Simulation summary

* Ag1 Cu1 [P4/mmm, No. 123]: EAM (force field) (remark: doubtful: it relaxed to a cell whose proportions differ from the given one's by over 8%) elastic constant C44 57.58 GPa, Poisson's ratio (Hill average) 0.349, longitudinal speed of sound in a polycrystal 4.527 km/s, transverse speed of sound in a polycrystal 2.178 km/s, elastic Debye temperature 298.1 K
* As1 Ba1 Mo1 O6 [P-31m, No. 162]: OFR2 (remark: doubtful: it includes the strain energy of another functional's geometry) energy relative to the P312 order 36.04 meV/atom
* 4H-GeC, -3% uniaxial deformation along [0001]: r2SCAN volume 11.6 Å³/atom
* ordered BiSe0.2S0.8 [Immm, No. 71]: OFR2 volume 25.0 Å³/atom
* GeSiC2 [R3m], at 3 GPa: TASK density of states within about 0.2 eV of the Fermi level 0.153 states/eV per atom
* NbS [Fm-3m]: LDA formation energy -0.75 eV/atom
* Nb2VMn3 [P63/mmc], spins parallel: r2SCAN density of states within about 0.4 eV of the Fermi level 0.875 states/eV per atom, spin polarisation near the Fermi level 24.58 %
* C16H12N2O8PtS4 [P-1], at 4 GPa: r²SCAN+D3(BJ) (remark: without LO-TO splitting) highest zone-center phonon frequency 3272 cm-1
* As2 Ba1 O8 V1 [C2/m, No. 12], 10 GPa: PBEsol+DMFT largest lasting moment of a d shell in the paramagnet 0.982 μB, largest instantaneous moment of a d shell 1.526 μB
* 2H-WTe2, 3 GPa: r²SCAN+rVV10 change in volume -6.233 %
* Ba1 Bi2 Zn2 [P-3m1, No. 164]: PBEsol density 7.561 g/cm³, mean distance to the nearest neighbour 2.927 Å, lattice constant a 4.672 Å, lattice constant c 7.969 Å, mean distance from the Ba site to its 6 nearest neighbours 3.490 Å
* C5 Fe1 O5 [C2/c, No. 15]: HSE06+D3 calculated band gap 4.90 eV
* TaMnRh6 [P4/mmm]: MACE-MPA-0 (machine-learned potential) (remark: without LO-TO splitting) highest zone-center phonon frequency 230 cm-1
* Si8 Ta5 Ti1 [Amm2, No. 38]: r2SCAN density 9.271 g/cm³, mean distance to the nearest neighbour 2.691 Å, lattice constant a 4.692 Å, lattice constant b 4.692 Å, lattice constant c 19.16 Å, mean distance from the Ti site to its 14 nearest neighbours 2.905 Å
* Cd1 Ga2 O4 [P-42m, No. 111]: r2SCAN formation energy -1.76 eV/atom; vs experimental value: Cd1 Ga2 O4 (Fd-3m): formation enthalpy = -324.1 kcal/mol, or -2.008 eV/atom (298 K)
* Fe1 Si2 Ti2 [Immm, No. 71]: PBEsol lowest optical phonon at the zone centre (negative if imaginary) 168.1 cm⁻¹
* SrGaSiH [P3m1], +1.2% biaxial strain in the (10-10) plane: r2SCAN energy relative to the unstrained cell 1.955 meV/atom, mean in-plane stress, positive in tension 1.396 GPa
* Ba2 Mn1 O2 S1 Se1 Zn1 [P3m1, No. 156], at the lattice parameters of Sr2MnZnO2SeS: SOGGA largest spin moment on one atom 4.196 μB
* Ba2HfBiO6 [C2/m]: SevenNet-l3i5 (machine-learned potential) formation energy -2.55 eV/atom
* Ce1 Rb1 S2 [R-3m, No. 166], applied [11-20]–[0001] shear of +2.25%: mTASK largest spin moment on one atom 0.992 μB
* Cd3Hg2S3Te2 [I-4m2]: HSE06 calculated smallest direct gap 0.717 eV
* o-SiP: HSE06+D3(BJ) calculated smallest direct gap 2.010 eV; vs experimental value: band gap = 1.71 eV
* Ca2 Ga1 Nb1 O6 [I4/m, No. 87]: PBEsol static dielectric constant 41.6
* B4 Co1 Ni7 [Amm2, No. 38]: PBEsol density of states within about 0.4 eV of the Fermi level 0.712 states/eV per atom, spin polarisation near the Fermi level -6.80 %, largest spin moment on one atom 0.476 μB